Calculated properties

compound & space group & system & experiment & theory & volume [Å³ per atom] \\
\hline
Co3GaC & Pm-3m & - & - & r2SCAN+rVV10 & 10.0 \\
Hf2GeAs3 & P-4m2 & - & - & PET-MAD-S 1.6 (machine-learned potential) & 18.8 \\
hafnium mononitride & P6$_{3}$/mmc, No. 194 & -2.25% uniaxial strain along [0001] & unstrained HfN (Fm-3m): volume 11.53 Å³/atom (diffraction) & MS-PBEl & 11.3 \\
ordered AgBr$_{0.5}$I$_{0.5}$ & P4/mmm, No. 123 & - & - & PBEsol+D3 & 24.0 \\
Ag1 Au3 Cr2 Pt2 & Fmmm, No. 69 & - & - & HSE06 & 16.3 \\
MgNbOsAl & F-43m & - & - & r²SCAN & 15.5 \\
Ag2 Au1 Rb1 Se2 & C2/m, No. 12 & - & - & PET-OMat-S (machine-learned potential) & 33.0 \\
Ag4 Sr1 Zn1 & P-6m2, No. 187 & +3% biaxial strain in the (0001) plane & - & r2SCAN+SOC & 21.8 \\
nitrogen & P2$_{1}$, No. 4 & at 2 GPa & - & r2SCAN+D3(BJ) & 15.7 \\
Ag6 Al2 Ir1 Ni3 & P3m1, No. 156 & - & - & r²SCAN & 14.8 \\
In2 O1 Sr6 & Fm-3m, No. 225 & - & - & r²SCAN & 33.8 \\
S4 Se2 Ta1 W2 & P3m1, No. 156 & +1.5% biaxial strain in the (0001) plane & - & rev-vdW-DF2 & 20.3 \\
Sn1 Ti2 & P6$_{3}$/mmc, No. 194 & - & volume 17.81 Å³/atom (diffraction) & LDA & 17.3 \\
LaTaO4 & Pbca & -1.2% biaxial strain in the (001) plane & unstrained LaTaO4 (Pbca): volume 13.66 Å³/atom (diffraction) & r²SCAN & 13.7 \\
Mg4 O7 Zn3 & R-3m, No. 166 & - & - & MACE-MPA-0 (machine-learned potential) & 9.9 \\
Nb1 O11 Pb1 Ta1 V2 & R3m, No. 160 & +2% biaxial strain in the (0001) plane & - & r²SCAN & 15.6 \\
Co1 Cu3 Ti4 & I4mm, No. 107 & +1.6% biaxial strain in the (001) plane & - & EAM (force field) & 14.8 \\
C1 Cl1 N1 & I4mm, No. 107 & at 2 GPa & C1 Cl1 N1 (Pmmn) at ambient pressure: volume 21.63 Å³/atom (diffraction) & r2SCAN+D3(BJ) & 19.2 \\
barium fluoride & P4/nmm, No. 129 & -1.5% uniaxial strain along [110] & unstrained BaF2 (Fm-3m): volume 19.86 Å³/atom (diffraction) & HSE06 & 18.3 \\
Ba1 Cd1 Ga2 Zn1 & I-4m2, No. 119 & - & - & SOGGA & 22.5 \\
As1 Ni1 V1 & Pnma, No. 62 & +2% uniaxial strain along [100] & - & PET-MAD-S 1.6 (machine-learned potential) & 12.9 \\
Bi1 Lu2 O2 & I4/mmm, No. 139 & - & - & PBEsol & 18.6 \\
Bi1 Hf1 Sc1 & P4/nmm, No. 129 & - & - & r²SCAN & 24.1 \\
ordered BaMg$_{0.75}$Zn$_{0.25}$ & P4/mmm, No. 123 & +2.4% biaxial strain in the (001) plane & - & r²SCAN & 40.5 \\
Rb2 Sn1 Te4 Zn1 & I-42m, No. 121 & - & - & HSE06 & 36.3 \\
Co1 Cu3 Hf4 & Pmm2, No. 25 & - & - & PBEsol & 16.2 \\
Pu1 Ru2 & P6$_{3}$/mmc, No. 194 & - & Pu1 Ru2 (Fd-3m): volume 17.38 Å³/atom (diffraction) & PBEsol & 16.7 \\
Al1 Mo1 & I4$_{1}$/amd, No. 141 & - & - & SCAN+rVV10 & 14.8 \\
As1 Ga6 N1 P4 & P3m1, No. 156 & - & - & HSE06 & 19.2 \\
BiScO3 & R3m & - & BiScO3 (C2): volume 13.73 Å³/atom (diffraction) & LAK & 15.1 \\
Ba1 Cd1 Pt1 & P4/nmm, No. 129 & - & - & PBEsol & 26.3 \\
Ge1 Mn4 Si3 Sr2 & Amm2, No. 38 & at 6 GPa & - & PBEsol & 16.2 \\